Crystal & Space group & Case & Method & Remark & Result & experiment \\
\hline
double perovskite Ba2O6TaY & Fm-3m, cubic & - & PBE & - & volume per atom 15.4 A^3/atom & - \\
1T-Se2Ti & - & - & revTPSS & - & a 3.506 Å; length of lattice vector c 6.175 Å & a = 3.54, c = 5.99 Å (CdI2 type (C6)) \\
Ba2InSbSe5 & Cmc21 & - & optB88-vdW & - & volume per atom 30.5 A^3/atom & volume 29.56 Å³/atom (153 K, diffraction) \\
Mn3Ta2O8 & I41/a & - & r²SCAN+rVV10, corrected for spin-orbit coupling & - & formation energy per atom -2.62 eV/atom & - \\
Fe2Mo3O8 & P63mc & - & revPBE+D3 & D3 may have made this false & net spin moment 0.62 Bohr magnetons per atom & - \\
C14 Al2Zr & - & - & vdW-DF2 & - & volume per atom 18.2 A^3/atom & - \\
Bi2O2Se & I4/mmm & on the r2SCAN structure & r²SCANh & - & theoretical min. direct gap 2.27 eV & - \\
NaIn(TeO3)2 & Pbca & - & optB88-vdW & - & formation energy per atom -1.48 eV/atom & - \\
AlB2-type B2Zr & - & - & revPBE & - & volume per atom 10.4 A^3/atom & volume 10.18 Å³/atom (diffraction) \\
barringerite (Fe2P) & - & - & PBE+U & - & polycrystalline shear modulus G 52.7 GPa; E_iso 130 GPa; ν_iso 0.229 & - \\
La2O2Te & I4/mmm & on the r2SCAN structure & HSE06 & - & theoretical min. direct gap 3.06 eV & - \\
NNaO2 & Imm2, orthorhombic & - & AM05 & - & second-order elastic constant C33 53.7 GPa; second-order elastic constant C44 11.8 GPa; second-order elastic constant C66 10.0 GPa & - \\
Lu5Ge3 & P63/mcm & - & rev-vdW-DF2 & - & formation energy per atom -0.80 eV/atom & formation enthalpy -745 kJ/mol, or -0.965 eV per atom (give or take 0.023, at 298 K) \\
CsCdAuS2 & Cmme & - & HSE06 & - & a 6.802 Å; b 14.209 Å; length of lattice vector c 6.153 Å & a = 6.583, b = 14.055, c = 6.037 Å (diffraction, on the paper's own axes) \\
Cr3Ir & Pm-3n, cubic & - & RPBE & - & formation energy per atom -0.08 eV/atom & - \\
Nb2NiO6 & Pbcn, orthorhombic & - & LAK & - & volume per atom 11.5 A^3/atom & volume 11.16 Å³/atom (diffraction) \\
α-Bi2O5Se & - & - & PBEsol & - & a 11.327 Å; b 16.356 Å; length of lattice vector c 5.491 Å & a = 11.425, b = 16.244, c = 5.487 Å (293 K, diffraction, on the paper's own axes) \\
Heusler Pd2ZrAl & Fm-3m & - & PBEsol & - & volume per atom 16.3 A^3/atom & - \\
xenotime O4PTm & - & - & PBEsol & - & formation energy per atom -3.15 eV/atom & formation enthalpy -1965 kJ/mol, or -3.394 eV/atom (powder, 298.15 K, oxide-melt solution calorimetry) \\
Cu3N & Pm-3m & - & vdW-DF2 & the highest polar mode's & Γ-point TO mode frequency 542 cm-1 & - \\
AlB2-type B2Mn & - & - & PBE0 & in its own antiferromagnetic order & net spin moment 0.00 Bohr magnetons per atom & saturation moment per atom 0.0633 μB (AlB2 type) \\
hexagonal Br3La & - & - & HSE06+D3 & - & theoretical min. direct gap 4.64 eV & band gap 5.9 eV \\
In2O4Sr & Pnma, orthorhombic & at the r2SCAN geometry & B3LYP & - & theoretical min. direct gap 3.85 eV & band gap 3.6 eV (tunnel structure) \\
uvarovite (Ca3Cr2O12Si3) & - & - & HSEsol & - & volume per atom 10.5 A^3/atom & volume 10.79 Å³/atom (diffraction) \\